DFT results

When Pb9Si7 in Cm is calculated with AM05, the cell volume per atom is 31.5 Å^3/atom.

When AlCoCu in No. 216 (+1.5% biaxial strain in the (111) plane) is calculated with GGA-PBEsol, the N(E) within ~0.2 eV of EF is 1.045 states/eV per atom, the avg. Fermi velocity vF is 2.534 10⁵ m/s, the spin polarization ratio near the Fermi energy is -42.87 % and the maximum site-projected spin moment is 0.699 μB.

When 3C-SiC in F-43m (-3% biaxial strain in the (001) plane) is calculated with GW (G₀W₀@PBE), the calculated minimum direct energy gap is 5.595 eV. In the lab, unstrained SiC (cubic, F-43m) shows a smallest direct gap of 6.0 eV (300 K).

When MoO6W in No. 99 is calculated with DFT-LDA, the cell volume per atom is 13.6 Å^3/atom.

When Ag5NiSn2 in No. 6 (+1% biaxial strain in the (100) plane) is calculated with DFT-LDA, the N(E) within ~0.2 eV of EF is 0.382 states/eV per atom.

When Ba2O8Si2Zr in No. 100 (-1.5% biaxial strain in the (001) plane) is calculated with GGA-PBE, the effective mass of electrons is 0.50 m_e.

We ran GGA-PBE on GeO6Si2 in No. 21 (+1% uniaxial strain along [100]) and found that its elastic strain energy is 0.509 meV per atom and its uniaxial normal stress (compression negative) is 1.163 GPa.

We ran PBEsol+D3 on AlCdGaSe4 in No. 82 and found that its enthalpy of formation is -0.69 eV/atom.

When MnS3Sb in No. 148 (-2.4% biaxial strain in the (0001) plane, other dimensions held) is calculated with rVV10, the orientationally averaged effective hole mass (harmonic average) is 1.429 m_e, the maximum site-projected spin moment is 2.406 μB, the elastic strain energy is 12.43 meV per atom and the direction-averaged in-plane stress σip (positive for tension) is -4.142 GPa.

When CsCl-type RuSi in No. 221 (+2.4% shear strain between [001] and [110]) is calculated with GGA-PBE, the calculated Eg is 0.00 eV. Experiment gives unstrained RuSi (P213) a band gap of 0.26 eV (electrical transport).

We ran r2SCAN meta-GGA on O2V(R) (+0.8% biaxial strain in the (100) plane) and found that its N(E) within ~0.2 eV of EF is 0.447 states/eV per atom, its spin polarization ratio near the Fermi energy is 100 % and its maximum site-projected spin moment is 1.112 μB.

We ran DFT-LDA on anatase-type O2Sn in No. 141 and found that its minimum optical phonon frequency ω_min at the Γ point (imaginary modes negative) is 148.2 cm-1.